DFT results

crystal & symmetry & system & method & remark & result & measured \\
\hline
ordered SrAuP$_{0.5}$As$_{0.5}$ (11$\bar{2}$0) surface & P$\bar{6}$m2, no. 187 & film 6.6 angstroms in thickness & sX-LDA & - & E$_{vac}$ − E$_{VBM}$ 4.22 eV & - \\
In$_{6}$AlSb$_{7}$ & Cm, no. 8 & - & HSEsol & - & theoretical widest band gap in the vicinity of the Fermi level 0.369 eV; theoretical HOMO-LUMO gap 0.369 eV & - \\
MgZrSe$_{2}$ (11$\bar{2}$0) surface & P6$_{3}$/mmc, no. 194 & film 9.3 angstroms in thickness & LDA & doubtful: it includes the strain energy of another functional's geometry & surface energy 1.30 J/m2 & - \\
(100)-oriented Ge₂Rh₂U surface & P4/nmm & 6.2 Å thick film & rVV10 & not the ground state; doubtful: it includes the strain energy of another functional's geometry & surface energy 1.48 J/m2 & - \\
Ti$_{4}$Nb$_{4}$Rh & I4/mmm, no. 139 & $\mathrm{V_{Ti}}^{0}$ defect, simulation box of 27 atoms & HSE06 & - & near-Fermi-level density of states (DOS, window half-width ≈ 0.4 eV) 0.970 states/eV per atom & - \\
1T'-tungsten telluride & P2$_{1}$/m, no. 11 & free-standing 2D crystal, N = 4 layers & optPBE-vdW & - & WF 4.68 eV & WTe2 (Pmn21): work function 4.9 eV ((001) face, laser ARPES) \\
HfZr2PtTe8 & P3m1 & neutral Zr vacancy (site 2 of 2), 36-atom cell & r2SCAN+D3(BJ)+SOC & doubtful: the cell's symmetry or starting geometry may have kept it from a lower structure & near-Fermi-level density of states (DOS, window half-width ≈ 0.4 eV) 0.331 states/eV per atom & - \\
thallium hexafluoroantimonate & C2/m, no. 12 & - & TASK & doubtful & directionally averaged hole effective mass (harmonic mean) 2.571 m_0 & - \\
Rb$_{2}$Ni$_{3}$S$_{4}$ (110) surface & Fmmm, no. 69 & film 5.0 angstroms in thickness & HISS & - & electron affinity (EA) 2.33 eV & - \\
B1 yttrium mononitride & - & $\mathrm{Sr_{Y}}$ defect, site fraction 1/27 & HSE06 & doubtful: the k-mesh, or the interpolation on it, may be too coarse & theoretical widest band gap in the vicinity of the Fermi level 1.136 eV & undoped YN (Fm-3m): band gap 1.5 eV \\
PtPd3In4 & R3 & neutral Pd-on-In antisite (next to 6 In, 6 Pd and 1 Pt), 32-atom cell & r2SCAN+SOC & - & near-Fermi-level density of states (DOS, window half-width ≈ 0.4 eV) 0.380 states/eV per atom & - \\
La$_{2}$AsSe & P4/mmm, no. 123 & $\mathrm{P_{Se}}$ defect, site fraction 1/8 & r2SCAN & - & near-Fermi-level density of states (DOS, window half-width ≈ 0.4 eV) 0.356 states/eV per atom & - \\
MgScS$_{2}$ & R$\bar{3}$m, no. 166 & - & r2SCAN+D3(BJ)-ATM & - & near-Fermi-level density of states (DOS, window half-width ≈ 0.2 eV) 0.415 states/eV per atom; average v$_{F}$ 4.722 10⁵ m/s & - \\
Zr$_{4}$N (110) surface & Cmce, no. 64 & film 8.4 angstroms in thickness & r2SCAN+rVV10 & - & WF 3.14 eV & - \\
Ca$_{2}$Ag$_{3}$AuGe$_{2}$S$_{4}$Se$_{4}$ & P2, no. 3 & - & HSE06 & - & volume per atom 25.1 Å3/atom & - \\
ordered Cd$_{0.25}$Zn$_{0.75}$Se$_{0.5}$Te$_{0.5}$ (11$\bar{2}$0) surface & P3m1, no. 156 & film 6.3 angstroms in thickness & rMS-RPBEl & doubtful: it includes the strain energy of another functional's geometry & surface energy 0.10 J/m2 & - \\
SrMgAl$_{4}$ & P6/mmm, no. 191 & - & LDA & - & near-Fermi-level density of states (DOS, window half-width ≈ 0.2 eV) 0.511 states/eV per atom & - \\
InAl4As2Sb3 & Cm & (010) surface, 6.4 Å film & PBEsol & - & surface energy 0.64 J/m2 & - \\
delta-chromium metal (001) surface & - & film 10.7 angstroms in thickness & ADP (force field) & - & surface energy 2.11 J/m2 & Cr (bcc, Im-3m): mean surface energy 2.2 J/m² \\
ordered Cd$_{0.6}$Hg$_{0.4}$Se$_{0.6}$S$_{0.4}$ & Cm, no. 8 & - & PBEsol & - & E$_{form}$ -0.42 eV atom⁻¹ & - \\
ZrTiPd & I4mm & - & MACE-MPA-0 (machine-learned potential) & - & K$_{0}$ 122 GPa & - \\
CoPt3 & I4/mmm & - & PBEsol & - & lowest Γ-point phonon frequency excluding acoustic modes (imaginary reported as negative) 108.7 1/cm & - \\
MgSO4 & I-4 & (100) surface, 5.2 Å film & LDA & - & electron affinity (EA) 2.83 eV & - \\
2H-chromium disulfide & - & $\mathrm{Al_{Cr}}$ defect, site fraction 1/8 & r2SCAN+SOC & doubtful: the moment doesn't fit the electron count, so bands are partly filled on this k-mesh & net spin magnetic moment per cell 13.2 μ_B; maximum local spin moment 2.327 μ_B; largest single-atom μ$_{orb}$ (magnitude) 0.032 μ_B & - \\